When PbSnO3 [R-3c] is calculated with DSH, the theoretical VBM–CBM gap is 3.54 eV. When PbSnO3 (Fd-3m) is measured, the band gap is 2.8 eV (powder, UV-vis diffuse reflectance).
We ran DFT-r2SCAN on antiperovskite Ni₃InC and found that its theoretical VBM–CBM gap is 0.00 eV.
When K1 S5 Tl1 [Cm] (on the lattice of RbTlS5) is calculated with DFT (LDA), the theoretical VBM–CBM gap is 1.03 eV.
When Cl4 Si1 [I4̄2m] is calculated with DFT-r2SCAN, the theoretical VBM–CBM gap is 6.38 eV.
We ran DFT-HSE06 on Al1 Au1 Ti1 [Immm] and found that its theoretical VBM–CBM gap is 0.00 eV.
We ran r2SCAN+SOC on Pt1 Ti2 V1 [P4/mmm] (on the lattice of Hf2VPt) and found that its theoretical VBM–CBM gap is 0.00 eV.
We ran r2SCANh on Hg1 Mg1 Te5 Zn3 [R3m] and found that its theoretical VBM–CBM gap is 1.41 eV.
When SnCl3Br [Pmn21] is calculated with B3LYP, the theoretical VBM–CBM gap is 4.41 eV.
We ran DFT-r2SCAN on Ni5AuSn6 [R-3] (-0.75% biaxial strain in the (0001) plane) and found that its theoretical VBM–CBM gap is 0.00 eV.
When TlCdSbCl6 [P312] is calculated with evGW0@PBEsol, the theoretical VBM–CBM gap is 4.70 eV.
We ran MS2 on Ge2 La1 Pd1 Zn1 [I4̄m2] (+2% biaxial strain in the (110) plane, other dimensions held) and found that its theoretical VBM–CBM gap is 0.00 eV.
When Hf1 S2 [P6₃mc] is calculated with DFT (LDA), the theoretical VBM–CBM gap is 0.77 eV. Experimentally, Hf1 S2 (P-3m1) has a band gap of 2.0 eV (indirect).
We ran QSGW on zinc-blende MgSe [F-43m] (+1.5% biaxial strain in the (111) plane) and found that its theoretical VBM–CBM gap is 4.79 eV. In the lab, unstrained MgSe (zinc blende, F-43m) shows a band gap of 4.05 eV (300 K).
We ran DFT-HSE06 on F6 Sr1 Th1 [Fm3̄m] and found that its theoretical VBM–CBM gap is 8.67 eV.
We ran DFT-HSE06 on C1 Ti2 [P4₂/mnm] and found that its theoretical VBM–CBM gap is 0.00 eV.
When InAlB2N4 [Pm] (on the lattice of GaAlB2N4) is calculated with DFT-HSE06, the theoretical VBM–CBM gap is 4.08 eV.